DFT results

According to LDA, BeTe [F-43m] has an isotropic shear modulus of 43.1 GPa, an isotropic Young's modulus of 105 GPa, an isotropic Poisson's ratio of 0.224, an elastic constant C11 of 105 GPa, an elastic constant C12 of 42.6 GPa and an elastic constant C13 of 42.6 GPa. As measured, BeTe (F-43m) has a C11 of 89 GPa (film, Raman frequencies of folded acoustic phonons). According to PET-OMATPES (a learned potential that was trained on r2SCAN), at its own relaxed structure and not DFT's, tetragonal rutile SnO₂ has a formation energy of -1.85 eV per atom. In the lab, it shows a formation enthalpy of -138.8 kcal/mol, or -2.006 eV/atom (rutile). At the DD-RSH-CAM with spin-orbit coupling level, scheelite-type SrMoO₄ [I4₁/a] (r2SCAN-optimized structure) shows a calculated band gap of 7.01 eV. According to r2SCAN+rVV10, 1T-GeI₂ has a volume of 35.5 Å³ per atom. Experiment gives GeI2 (P-6m2) a volume of 32.94 Å³/atom (diffraction). According to optB88-vdW, α-MgH₂ [P4₂/mnm] has a volume of 10.1 Å³ per atom. Experiment gives it a volume of 10.27 Å³/atom (diffraction). According to PBE0, CsYHgSe₃ [Cmcm] has a lattice constant a of 4.271 Å, a lattice constant b of 16.251 Å and a lattice constant c of 11.118 Å. In experiments on CsYHgSe3 (Cmcm), a = 4.223, b = 15.839, c = 10.997 Å (153 K, diffraction, on the paper's own axes). According to r2SCAN+D4, cubic perovskite TlMnCl3 [Pm-3m] (remark: in its own antiferromagnetic order) has a net magnetic moment of 0.00 μB per atom. According to r2SCANh, α-KNO₃ [Pnma] has a static dielectric constant of 4.2. Experimentally, it has a static permittivity of 4.37 (powder, 293 K, radio-frequency dielectric measurement). At the HSE06+D3 level, Pb₂MnO₄ [P4̄2₁c] shows a calculated least direct gap of 2.80 eV. According to r2SCANh, Re2O7 [P212121] has a volume of 14.7 Å³ per atom. Measurements on it find a volume of 14.38 Å³/atom (diffraction). According to HSE06+D3, BaMn2Sb2 [I4/mmm] (remark: D3 may have made this false; in its own antiferromagnetic order) has a net magnetic moment of 0.00 μB per atom. According to r2SCAN+D3, Ba₂GaSe₄ [P2₁/c] has a calculated band gap of 1.33 eV. Experimentally, it has a band gap of 1.63 eV (UV/vis/NIR diffuse reflectance). According to r2SCAN+D4, γ-CuI [F-43m] has a formation energy of -0.17 eV per atom. Measurements on it find a formation enthalpy of -67.8 kJ/mol (marshite, 298 K). According to PBE0, KCu₄AsS₄ [P2₁] has a calculated least direct gap of 3.20 eV. According to r2SCAN+D4, MnGa₄ [Im3̄m] has a longitudinal speed of sound of 5.35 km/s, a transverse speed of sound of 3.28 km/s and a Debye temperature of 418 K. Measurements on MnGa4 (Im-3m) find a Debye temperature of 389 K (cubic PtHg4 type, calorimetric, relaxation calorimetry). At the AM05 level, beta-AgI shows a bulk modulus of 30 GPa. Experiment gives it a bulk modulus of 24 GPa (β).